Calculated properties

At the hybrid DFT (HSE06) level, MgYScHfO6 in R3, rhombohedral shows a calculated minimum direct band gap of 6.366 eV.

At the DD-r2SCANH level, orthorhombic PbCl2 shows a calculated minimum direct band gap of 5.700 eV. In experiments on it, the band gap is 4.88 eV (orthorhombic, 298 K).

At the hybrid DFT (HSE06) level, SrCaMgAsBi in Cmc2_1, orthorhombic (fixed SrCaMgAsSb cell) shows a calculated minimum direct band gap of 1.427 eV.

According to hybrid DFT (HSE06), CdHgSTe in Pmm2, orthorhombic has a calculated minimum direct band gap of 0.308 eV.

According to evGW@r2SCAN, Rb2CuAuC4 in Pmmm, orthorhombic (pressure: 1 GPa) has a calculated minimum direct band gap of 3.604 eV.

At the DSH level, CsRbK2Cl4 in P2/m shows a calculated minimum direct band gap of 8.766 eV.

At the DFT-PBEsol level, anti-K2NiF4-type Ca4As2O (fixed Ca4P2O cell) shows a calculated minimum direct band gap of 1.280 eV.

At the hybrid DFT (HSE06) level, InGa3As4 in P-43m shows a calculated minimum direct band gap of 0.921 eV. Experimentally, In0.25Ga0.75As (alloy, F-43m) has a band gap of 1.18 eV (film, strained on GaAs, optical measurement).

According to PBE0-1/3, HfZr4Se10 in P-3m1 (+2% uniaxial strain along [11-20]) has a calculated minimum direct band gap of 2.777 eV.

According to hybrid DFT (HSE06), Bi2GeO5 in Cmc2_1, orthorhombic (under biaxial strain of +1.5% in the (100) plane) has a calculated minimum direct band gap of 3.735 eV. When Bi2GeO5 (orthorhombic, Cmc21) is measured, the optical gap is 3.35 eV (powder, nanostructure, from absorption edge near 370 nm, nanosheet microflowers, UV-vis diffuse reflectance).

At the hybrid DFT (HSE06) level, InGaAl2N4 in Pmm2, orthorhombic shows a calculated minimum direct band gap of 3.009 eV.

At the TM level, Cd3Zn2SeSTe3 in Cm shows a calculated minimum direct band gap of 0.767 eV.

At the hybrid DFT (HSE06) level, ordered Cd0.5Hg0.5S in Cm, monoclinic (fixed MgHgS2 cell) shows a calculated minimum direct band gap of 1.301 eV.

At the r2SCAN0 level, NaPt2S3 in R-3m, rhombohedral (fixed NaPt2Se3 cell) shows a calculated minimum direct band gap of 2.692 eV.

At the GW (G₀W₀@r2SCAN) level, wurtzite BP (under uniaxial strain of -3.6% in the [0001] direction, other dimensions fixed) shows a calculated minimum direct band gap of 3.522 eV. Experiment gives BP (F-43m) a smallest direct gap of 4.25 eV (film, photo- and electroreflectance).

According to DD-PBE0, K2PtSe2 in Immm, orthorhombic (strained +1.5% in shear between [100] and [010]) has a calculated minimum direct band gap of 2.826 eV.

At the PBEsol+D3(BJ) level, chalcopyrite LiInTe2 in I-42d (+1.6% biaxial strain in the (110) plane) shows a calculated minimum direct band gap of 1.481 eV. Experimentally, unstrained LiInTe2 (tetragonal, I-42d) has a band gap of 1.5 eV (direct).

At the hybrid DFT (HSE06) level, CaCd2Sb2 in P-3m1 (at 8 GPa) shows a calculated minimum direct band gap of 1.170 eV.

At the DFT (r2SCAN) level, InSbO4 in I41/amd shows a calculated minimum direct band gap of 1.496 eV.

According to HSE06+D3, ZrAs2O6F2 in P-3m1, trigonal (fixed ZrP2O6F2 cell) has a calculated minimum direct band gap of 6.233 eV.

At the hybrid DFT (HSE06) level, Cd3BeSe4 in R3m, rhombohedral shows a calculated minimum direct band gap of 1.790 eV.

According to hybrid DFT (HSE06), SrCaAuAs in F-43m has a calculated minimum direct band gap of 0.783 eV.

At the DD-r2SCANH level, spinel Mg2GeO4 shows a calculated minimum direct band gap of 7.066 eV. Experimentally, Mg2GeO4 (spinel, Fd-3m) has an optical gap of 5.1 eV (film, spectroscopic ellipsometry).

According to PBE0, Al3B2As5 in Imm2, orthorhombic (under biaxial strain of -3% in the (100) plane) has a calculated minimum direct band gap of 2.059 eV.